{"compound": "orthorhombic Ba₃Au", "space_group": "Cmcm, #63", "system": "(110) facet, 4.2 Å slab", "method": "DFT-PBEsol", "remark": "doubtful", "electronic density of states near the Fermi level (within about 0.2 eV) [states/eV per atom]": 1.287}
{"compound": "orthorhombic AgCuF₃", "space_group": "Pnma, #62", "system": "(100) facet, 5.5 Å slab", "method": "DFT (r2SCAN)", "remark": "doubtful", "magnetization M [μ_B/atom]": 0.20}
{"compound": "Ti4Co7Ge6", "space_group": "Im-3m", "system": "Sb substituting for Ge, 16.7% Sb", "method": "r2SCAN+SOC", "electronic density of states near the Fermi level (within about 0.4 eV) [states/eV per atom]": 0.858}
{"compound": "cubic V₂Al₃", "space_group": "P4₁32, #213", "system": "(001) facet, 10.0 Å slab", "method": "r2SCAN+rVV10", "electronic density of states near the Fermi level (within about 0.2 eV) [states/eV per atom]": 0.681}
{"compound": "tetragonal ordered YSc₂.₅In₀.₅N₄", "space_group": "P4/mmm, #123", "system": "neutral Sc vacancy (VSc) (site 1 of 2), 32-site supercell, all Δμ = 0 relative to the elemental phases", "method": "PET-OMat-S+D3(BJ) (machine-learned potential)", "formation energy [eV]": 8.87}
{"compound": "Cs₃HSe₂O₈ phase III", "method": "MACE-MPA-0 (machine-learned potential)", "mean atomic volume [Å³/atom]": 20.8, "expt.": "Cs3HSe2O8 (P21/m): volume = 18.88 Å³/atom (diffraction)"}
{"compound": "orthorhombic Zr₂TiSnO₈", "space_group": "Pmma, #51", "method": "DFT (r2SCAN)", "electron effective mass [m_0]": 1.09}
{"compound": "rhombohedral TiNb₂Mo₄Al", "space_group": "R-3m, #166", "system": "(10-10) facet, 3.9 Å slab", "method": "DFT (r2SCAN)", "surface energy per unit area [J m⁻²]": 2.49}
{"compound": "YAu2Si2", "space_group": "I4/mmm", "system": "Ge substituting for Si, 1 in 10", "method": "DFT-PBEsol", "energy of substitution [eV]": 0.29}
{"compound": "orthorhombic Ta₁₂AgIr₁₄", "space_group": "Fmm2, #42", "method": "BEEF-vdW", "electronic density of states near the Fermi level (within about 0.4 eV) [states/eV per atom]": 0.701}
{"compound": "rhombohedral ordered Cd₀.₅Zn₀.₅In₂O₄", "space_group": "R3m, #160", "method": "hybrid DFT (HSE06)", "calculated widest DOS gap near the Fermi level E_F [eV]": 2.045, "calculated HOMO-LUMO gap [eV]": 2.045}
{"compound": "trigonal In₃Se₂S", "space_group": "P3m1, #156", "method": "DD-RSH-CAM", "calculated widest DOS gap near the Fermi level E_F [eV]": 1.467, "calculated HOMO-LUMO gap [eV]": 1.467}
{"compound": "tetragonal Sr₂Pd₃AgBi₄", "space_group": "P-4m2, #115", "system": "neutral interstitial O atom (Oᵢ), 30-site supercell, all Δμ = 0 relative to the elemental phases", "method": "DFT (r2SCAN)", "formation energy [eV]": -1.79}
{"compound": "monoclinic PbCdSn₂Te₄", "space_group": "C2/m, #12", "method": "DFT (r2SCAN)", "mean atomic volume [Å³/atom]": 32.0}
{"compound": "RhPtPd₄", "system": "(001) thin film, approximately 13 Å thick, indexed in the ordered unit cell, with Ni on the outermost Pd sites", "method": "hybrid DFT (HSE06)", "electronic density of states near the Fermi level (within about 0.2 eV) [states/eV per atom]": 0.489, "degree of spin polarisation around E_F [%]": -58.93, "maximum spin magnetic moment on a single atom [μB]": 1.698}
{"compound": "CsCl-type IrAl", "system": "Ir-site Pt (PtIr), substitution level 1/16", "method": "DFT (r2SCAN)", "lattice parameter a [angstrom]": 2.999, "average distance from the dopant site to its 8 nearest neighbors [angstrom]": 2.611, "per-atom volume change ΔV/V_0 [%]": 0.499}
{"compound": "tetragonal V₃Si₂", "space_group": "P4/mbm, #127", "system": "(100) facet, 6.3 Å slab", "method": "DFT (LDA)", "work function [eV]": 4.45}
{"compound": "monoclinic Mg₄Pt₂Ga₃", "space_group": "C2/m, #12", "system": "(001) facet, 10.9 Å slab", "method": "DFT (LDA)", "work function [eV]": 3.44}
{"compound": "monoclinic Ta₂MoGe₂Si₄", "space_group": "C2, #5", "system": "neutral Si vacancy (VSi) (next to 3 Mo, 5 Si and 2 Ta), 27-site supercell, all Δμ = 0 relative to the elemental phases", "method": "hybrid DFT (HSE06)", "remark": "doubtful: it includes the strain energy of another functional's geometry", "formation energy [eV]": 1.95}
{"compound": "tetragonal BaAgCuSb₂", "space_group": "P4/nmm, #129", "system": "(100) facet, 4.7 Å slab", "method": "r2SCAN+D3(BJ)", "electronic density of states near the Fermi level (within about 0.2 eV) [states/eV per atom]": 0.409}
{"compound": "hexagonal Sc₆MnAs₂", "space_group": "P-62m, #189", "system": "(10-10) facet, 6.2 Å slab", "method": "DFT (r2SCAN)", "work function [eV]": 3.02}
{"compound": "tetragonal Au₅Ag", "space_group": "P4/mmm, #123", "system": "Ag-site Cu (CuAg), substitution level 1/4", "method": "DFT-PBEsol", "electronic density of states near the Fermi level (within about 0.4 eV) [states/eV per atom]": 0.301}
{"compound": "hexagonal Y₂AuCuSi₂", "space_group": "P-6m2, #187", "system": "(11-20) facet, 8.3 Å slab", "method": "DFT (r2SCAN)", "remark": "doubtful", "electronic density of states near the Fermi level (within about 0.2 eV) [states/eV per atom]": 0.245}
{"compound": "orthorhombic VW₃Se₈", "space_group": "Pmm2, #25", "system": "neutral W vacancy (Vac_{W}) (site 3 of 3), 24-site supercell, all Δμ = 0 relative to the elemental phases", "method": "DFT (LDA)", "remark": "doubtful: it includes the strain energy of another functional's geometry", "formation energy [eV]": 5.04}
{"compound": "Nb2Se3", "system": "Sb substituting for Nb (site 1 of 2) in a sheet, 1 in 14", "method": "DFT (r2SCAN)", "remark": "doubtful: the cells may differ in a second way, such as a distortion that only some of them made, so their differences needn't come from the stated change", "lattice parameter a [angstrom]": 3.518, "thickness t measured between outermost atomic centres [angstrom]": 7.094, "per-atom area change ΔA/A_0 [%]": 3.793}
{"compound": "cubic ordered Zn₀.₂₅Cd₀.₇₅Se", "space_group": "P-43m, #215", "system": "neutral Se vacancy (VSe), 32-site supercell, all Δμ = 0 relative to the elemental phases", "method": "vdW-DF-cx", "remark": "doubtful: it includes the strain energy of another functional's geometry", "formation energy [eV]": 2.60}
{"compound": "monoclinic ordered Sn₁.₅Si₁.₅N₄", "space_group": "C2, #5", "system": "Si-site Ga (GaSi) (site 2 of 2), substitution level 1/6", "method": "BEEF-vdW", "net spin magnetization integrated over the cell [μB]": 0.999, "maximum spin magnetic moment on a single atom [μB]": 0.120}
{"compound": "infinite-layer CaCuO₂", "system": "Ca-site Ta (TaCa), substitution level 1/8", "method": "SCAN+rVV10", "electronic density of states near the Fermi level (within about 0.4 eV) [states/eV per atom]": 0.192}
{"compound": "orthorhombic HfCrCo", "space_group": "Amm2, #38", "method": "hybrid DFT (HSE06)", "electronic density of states near the Fermi level (within about 0.4 eV) [states/eV per atom]": 0.584}
{"compound": "niggliite (PtSn)", "system": "Sn-site Ge (GeSn), 25% Ge doping", "method": "optB88-vdW", "electronic density of states near the Fermi level (within about 0.4 eV) [states/eV per atom]": 0.395}
{"compound": "ScPt6In", "space_group": "P4/mmm", "system": "Ge substituting for In, 1 in 4", "method": "DFT (r2SCAN)", "electronic density of states near the Fermi level (within about 0.4 eV) [states/eV per atom]": 0.557}
{"compound": "monoclinic CuGeO₃", "space_group": "C2/m, #12", "system": "two-dimensional (2D) nanosheet, number of layers: 2", "method": "rVV10", "remark": "not the ground state", "electron affinity [eV]": 6.29}